Computed values

Within LDA, Cr₃C₂ [#62] (at 1.5 GPa) is found to have a computed Eg of 0.00 eV. Experimentally, Cr3C2 (Pnma) at ambient pressure has a band gap of 0 eV (metallic, no gap).
Within PET-OMAD-S (machine-learned potential), LaPdSn₂ [#62] is found to have a volume of 23.6 Å³/atom.
Sr₃Al₃Si₂SbO₁₄ [#150] was studied in HSE06, where its computed smallest direct gap equals 6.051 eV.
Within GW (G0W0 from r²SCAN), Mg₃BN₃ [#123] (+0.75% biaxial strain in the (100) plane) is found to have a computed Eg of 1.72 eV.
Within PBEsol, Eu₄Sb₂O [#139] (+1.6% biaxial strain in the (001) plane) is found to have a unit-cell edge length a of 4.842 Å, a lattice parameter c of 16.34 Å, a ρ of 7.519 g/cm³, an average distance from each atom to its closest neighbor of 2.728 Å, a min. O–1NN distance of 2.421 Å and a first-shell O bond distance (max.) of 2.421 Å. In the lab, unstrained Eu4Sb2O (I4/mmm) shows a = 4.919, c = 17.124 Å.
Within HSE06, SrCu₃Ge₄O₁₂ [#204] is found to have a volume of 9.6 Å³/atom.
Within PBEsol, rhombohedral KNbO₃ [#160] (+1.5% shear strain between [11-20] and [1-100]) is found to have an elastic strain energy of 0.641 meV atom⁻¹ and a τ_shear of 1.070 GPa.
Within r2SCAN, CuFeBr₂I₂ [#1] (+2% biaxial strain in the (001) plane, other dimensions held) is found to have a net magnetic moment μ of 0.00 Bohr magnetons per atom.
Within GLLB-SC, BiPbF₇ [#2] is found to have a computed Eg of 2.54 eV.
Within SCAN, triclinic CaGe₂O₅ is found to have a computed Eg of 3.28 eV.
C₁₁H₂₄Cl₆Ga₂Te₂ [#2] was studied in r²SCAN+D4, where its volume equals 13.1 Å³/atom.
GaAl4P4As [R3m] was studied in GFN1-xTB (tight binding), where its volume equals 21.6 Å³/atom.
Nb₂Co₄Pt₃ [#164] was studied in LDA (remark: doubtful), where its magnetocrystalline anisotropy energy (positive for an easy axis) equals -0.315 meV atom⁻¹, its magnetocrystalline anisotropy constant K (K > 0 for an easy axis) equals -3.872 MJ/m³ and its μ_orb of the most magnetic element equals 0.007 μ_B.
Within PBEsol, KInSe [#11] (on the lattice of KInPo) is found to have an average distance from each atom to its closest neighbor of 3.101 Å and a mean bond length between the Se site and its 2 nearest neighbours of 2.853 Å.
Y2WMoGe2C [Cm] (+3% uniaxial strain along [001], other dimensions held) was studied in r2SCAN, where its average distance from each atom to its closest neighbor equals 2.355 Å, its min. Ge–1NN distance equals 2.587 Å and its first-shell Ge bond distance (max.) equals 2.706 Å.
C₁₂H₁₄N₄O₆Hg [#2] was studied in OFR2, where its computed Eg equals 2.17 eV.
dhcp Al (+0.75% biaxial strain in the (0001) plane) was studied in PBEsol, where its volume equals 16.4 Å³/atom. Measurements on unstrained Al (Fm-3m) find a volume of 16.60 Å³/atom (diffraction).
Within MS-B86bl, Y₃SiN [#63] is found to have a density of electronic states g(E) within roughly 0.2 eV on either side of the Fermi level of 0.854 states/eV per atom.
TaNi₆Ga [#123] was studied in PBEsol, where its formation energy equals -0.40 eV per atom.
WFeRu₆ [#123] (+2.25% shear strain between [001] and [110]) was studied in r2SCAN (remark: not the ground state), where its density of electronic states g(E) within roughly 0.4 eV on either side of the Fermi level equals 1.101 states/eV per atom, its maximum local spin moment equals 2.943 μ_B, its elastic strain energy equals 4.119 meV atom⁻¹ and its τ_shear equals 4.291 GPa.
Within PBEsol, HfPdAu₆ [#12] (C2/m order with 50% unlike pairs) is found to have a volume of 17.0 Å³/atom.
HfZrSe₆ [#6] (on the lattice of HfZrS6) was studied in rev-vdW-DF2, where its density of electronic states g(E) within roughly 0.2 eV on either side of the Fermi level equals 0.269 states/eV per atom.
YFe₄Cu₃O₁₂ [#204] (spins parallel) was studied in LDA, where its net magnetic moment μ equals 0.31 Bohr magnetons per atom.
Within LDA, PdTe [#186] is found to have a density of electronic states g(E) within roughly 0.2 eV on either side of the Fermi level of 0.789 states/eV per atom, a mean carrier speed at the Fermi energy of 5.631 10⁵ m/s and a total-energy difference E − E_P63/mmc of 273.2 meV atom⁻¹.
MnFe₆Ge₆ [#71] was studied in PBEsol, where its formation energy equals -0.16 eV per atom.
Within MACE-MPA-0 (machine-learned potential), CoNi3Pd2 [P3m1] is found to have a bulk elastic modulus of 185 GPa.
Sc3CoGa3Ge2 [P-62m] (+0.75% uniaxial strain along [1-100]) was studied in r²SCAN+rVV10, where its density of electronic states g(E) within roughly 0.2 eV on either side of the Fermi level equals 0.282 states/eV per atom, its elastic strain energy equals 0.481 meV atom⁻¹ and its tension-positive uniaxial stress equals 1.229 GPa.
Fe₄Ni₈In₃Ga [#221] was studied in PBEsol, where its formation energy equals -0.05 eV per atom.
W₂RuPt [#47] was studied in LDA, where its formation energy equals -0.14 eV per atom.
Within r2SCAN, Zr3SiO8 [I-42m] is found to have a formation energy of -3.54 eV per atom.
Within HSE06+D3, C₂H₆N₄Se₂ [#14] (at 1.5 GPa) is found to have a lowest Γ-point phonon frequency excluding acoustic modes (imaginary reported as negative) of 61.44 1/cm.
Within PBEsol, IrMoO₅ [#51] is found to have a computed Eg of 0.00 eV.